cubic GaO6SbSr2 (Fm-3m, no. 225), +2% biaxial strain parallel to (110) by PBEsol -> density 6.109 g/cm³, mean distance to the nearest neighbour 2.134 Å, shortest distance from O to its first shell of neighbours 1.970 Å, longest distance from O to its first shell of neighbours 2.021 Å, strain normal to the (110) plane -1.236 % [lab value: unstrained GaO6SbSr2 (tetragonal, I4/m): density 6.22 g/cm³]
hexagonal Sc-Mn-Sn compound Sc3Mn3Sn2 (P-6m2, no. 187) by PBE -> density 5.881 g/cm³, mean distance to the nearest neighbour 2.930 Å, lattice constant a 6.107 Å, lattice constant c 4.696 Å, mean distance from the Sc site to its 12 nearest neighbours 2.994 Å
cubic perovskite CaFeO3 (Pm-3m, no. 221) by PBEsol -> density 4.608 g/cm³, mean distance to the nearest neighbour 2.019 Å, lattice constant a 3.729 Å, mean distance from the Ca site to its 12 nearest neighbours 2.637 Å
zinc-blende InP (F-43m), +1% biaxial strain in the (001) plane by PBE -> density 4.535 g/cm³, mean distance to the nearest neighbour 2.588 Å, shortest distance from P to its first shell of neighbours 2.588 Å, longest distance from P to its first shell of neighbours 2.588 Å, strain normal to the (001) plane -1.063 % [lab value: unstrained InP (F-43m): density 4.79 g/cm³ (theoretical density)]
cubic BaPbO3 (Pm-3m) by r2SCAN -> density 8.209 g/cm³, mean distance to the nearest neighbour 2.327 Å, lattice constant a 4.298 Å, mean distance from the Pb site to its 6 nearest neighbours 2.149 Å [lab value: density 8.3 g/cm³ (perovskite), a = 4.273 Å (cubic perovskite)]
TaRu (R-3m) by PBEsol -> density 14.89 g/cm³, mean distance to the nearest neighbour 2.724 Å, lattice constant a 2.910 Å, lattice constant c 12.86 Å, mean distance from the Ta site to its 12 nearest neighbours 2.817 Å [lab value: TaRu (L1_0, P4/mmm): density 14.83 g/cm³]
monoclinic vanadium ruthenium nickel silicide VRu2NiSi4 (Pm, no. 6) by PBEsol -> density 6.760 g/cm³, mean distance to the nearest neighbour 2.369 Å, lattice constant a 5.616 Å, lattice constant b 2.955 Å, lattice constant c 6.279 Å, β of the conventional cell 90.94 °
trigonal scandium aluminum nitride ScAl2N3 (P3m1, no. 156) by PBEsol -> density 3.333 g/cm³, mean distance to the nearest neighbour 1.925 Å, lattice constant a 3.193 Å, lattice constant c 7.954 Å, mean distance from the Sc site to its 4 nearest neighbours 2.047 Å
tetragonal barium zirconium tin oxide Ba2ZrSnO6 (P4/mmm, no. 123) by PBEsol -> density 6.735 g/cm³, mean distance to the nearest neighbour 2.242 Å, lattice constant a 5.857 Å, lattice constant c 4.172 Å, mean distance from the Sn site to its 6 nearest neighbours 2.071 Å
orthorhombic zirconium vanadium silicide ZrVSi2 (Pmmm, no. 47) by PBEsol -> density 5.455 g/cm³, mean distance to the nearest neighbour 2.638 Å, lattice constant a 3.590 Å, lattice constant b 3.866 Å, lattice constant c 4.349 Å, mean distance from the V site to its 12 nearest neighbours 2.789 Å
rhombohedral Ni3Se2 (R32, no. 155) by PBE -> density 7.240 g/cm³, mean distance to the nearest neighbour 2.381 Å, lattice constant a 6.044 Å, lattice constant c 7.266 Å, mean distance from the Se site to its 6 nearest neighbours 2.389 Å [lab value: density 7.287 g/cm³ (rhombohedral, X-ray density), a = 6.015, c = 7.286 Å (diffraction)]
L12 AuPd3, -2% biaxial strain parallel to (110) by PBE -> density 13.66 g/cm³, mean distance to the nearest neighbour 2.768 Å, shortest distance from Pd to its first shell of neighbours 2.768 Å, longest distance from Pd to its first shell of neighbours 2.895 Å, strain normal to the (110) plane 2.493 %
half-Heusler AuMgSn by r2SCAN -> density 8.471 g/cm³, mean distance to the nearest neighbour 2.787 Å, lattice constant a 6.436 Å, mean distance from the Mg site to its 4 nearest neighbours 2.787 Å [lab value: a = 6.41 Å (filled zinc blende type)]
PbCaCu2Se4 (P4/mmm) by PBE -> density 5.960 g/cm³, mean distance to the nearest neighbour 2.639 Å, lattice constant a 4.876 Å, lattice constant c 8.088 Å, mean distance from the Pb site to its 8 nearest neighbours 3.215 Å
monoclinic hafnium niobium oxide HfNbO4 (Pc, no. 7) by PBEsol -> density 8.729 g/cm³, mean distance to the nearest neighbour 2.054 Å, lattice constant a 4.960 Å, lattice constant b 5.145 Å, lattice constant c 5.000 Å, β of the conventional cell 90.68 °
hexagonal hafnium bismuth antimonide Hf6BiSb (P-6m2, no. 187) by PBE -> density 13.12 g/cm³, mean distance to the nearest neighbour 3.093 Å, lattice constant a 6.277 Å, lattice constant c 5.199 Å, mean distance from the Hf site to its 12 nearest neighbours 3.150 Å